{"compound": "tetragonal Bi2OS2", "space_group": "P4/nmm, tetragonal", "method": "r²SCAN+D3(BJ)", "unit cell dimension a [Å]": 3.945, "unit cell dimension c [Å]": 13.91, "density ρ [g/cm³]": 7.639, "mean nearest-neighbor separation [Å]": 2.496, "experiment": "a = 3.961, c = 13.802 Å (tetragonal layered, CeOBiS2 type, 300 K, synchrotron powder XRD)"}
{"compound": "rhombohedral TlPbBr3", "space_group": "R3c, rhombohedral", "method": "r²SCAN", "unit cell dimension a [Å]": 8.135, "unit cell dimension c [Å]": 20.29, "density ρ [g/cm³]": 5.579, "mean nearest-neighbor separation [Å]": 3.085, "mean interatomic distance between lead and its 6 nearest neighbouring atoms [Å]": 3.025}
{"compound": "tetragonal Cd3ZnSe4", "space_group": "I-42m, tetragonal", "method": "HSE06", "unit cell dimension a [Å]": 6.034, "unit cell dimension c [Å]": 12.04, "density ρ [g/cm³]": 5.442, "mean nearest-neighbor separation [Å]": 2.548}
{"compound": "orthorhombic W2CoB2", "space_group": "Immm, orthorhombic", "method": "GGA-PBEsol", "unit cell dimension a [Å]": 3.164, "b-axis lattice constant [Å]": 4.528, "unit cell dimension c [Å]": 7.049, "density ρ [g/cm³]": 14.74, "mean nearest-neighbor separation [Å]": 2.093, "experiment": "a = 3.177 Å (quoted experimental cell, on the paper's own axes)"}
{"compound": "orthorhombic chromium disilicide (CrSi2)", "space_group": "Fddd, orthorhombic", "method": "r²SCAN", "unit cell dimension a [Å]": 4.349, "b-axis lattice constant [Å]": 7.586, "unit cell dimension c [Å]": 8.412, "density ρ [g/cm³]": 5.178, "mean nearest-neighbor separation [Å]": 2.449, "mean interatomic distance between chromium and its 10 nearest neighbouring atoms [Å]": 2.491, "experiment": "CrSi2 (C40, P6222): density 4910 kg/m³"}
{"compound": "trigonal arsenic trioxide (As2O3)", "space_group": "P31c, trigonal", "system": "at 5 GPa", "method": "r²SCAN", "unit cell dimension a [Å]": 7.396, "unit cell dimension c [Å]": 5.469, "density ρ [g/cm³]": 5.072, "mean nearest-neighbor separation [Å]": 1.800, "shortest O–neighbor distance in the first coordination shell [Å]": 1.791, "maximum first-shell O–neighbour separation r_max [Å]": 1.858, "experiment": "As2O3 (cubic, Fd-3m) at ambient pressure: density 3.865 g/cm³"}
{"compound": "orthorhombic RbKAu2SeS", "space_group": "Amm2, orthorhombic", "system": "-0.5% biaxial strain in the (001) plane", "method": "r²SCAN", "unit cell dimension a [Å]": 6.687, "b-axis lattice constant [Å]": 6.579, "unit cell dimension c [Å]": 8.230, "density ρ [g/cm³]": 5.775, "mean nearest-neighbor separation [Å]": 2.680, "shortest S–neighbor distance in the first coordination shell [Å]": 2.318}
{"compound": "tetragonal Ac2SeSBr2", "space_group": "P-4m2, tetragonal", "system": "+1.5% biaxial strain in the (001) plane", "method": "r²SCAN", "unit cell dimension a [Å]": 5.275, "unit cell dimension c [Å]": 7.348, "density ρ [g/cm³]": 5.888, "mean nearest-neighbor separation [Å]": 3.165, "shortest Br–neighbor distance in the first coordination shell [Å]": 3.402, "maximum first-shell Br–neighbour separation r_max [Å]": 3.730}